First-principles data

formula, symmetry, system, method, remark, result, expt.
monoclinic IrCoGeSi, #4, biaxially strained by -1.5% in the (001) plane, PBE, -, E_strain 4.275 meV atom⁻¹; average in-plane stress (σ_xx + σ_yy)/2 (tensile > 0) -3.326 GPa, -
tetragonal IrCu2Al3, #123, -, PBE, doubtful: it includes the strain energy of another functional's geometry, E_form -0.41 eV/atom, -
hexagonal AuNiO2, #194, -3% strain applied along the [1-100] axis, MACE-MPA-0 (machine-learned potential), -, atomic volume 11.8 Å^3/atom, -
Pt, Fm-3m, at 12 GPa, SCAN, -, density of states within about 0.2 eV of the Fermi energy 1.511 states/eV per atom; Fermi velocity averaged over the Fermi surface 4.916 10⁵ m/s, -
B5P2As2Sb, Imm2, -, SevenNet-l3i5+D3(BJ) (machine-learned potential), -, E_form -0.08 eV/atom, -
tetragonal KCo2SbAs, #107, -2.25% strain applied along the [001] axis, PBEsol, -, atomic volume 20.3 Å^3/atom, -
rhombohedral ordered PbS0.5Te0.5, #166, biaxially strained by -0.5% in the (11-20) plane, PBEsol, -, E_strain 0.451 meV atom⁻¹; average in-plane stress (σ_xx + σ_yy)/2 (tensile > 0) -0.484 GPa, -
CrB-type SrSi, #63, -, PW91, -, atomic volume 27.7 Å^3/atom, volume = 27.64 Å³/atom (diffraction)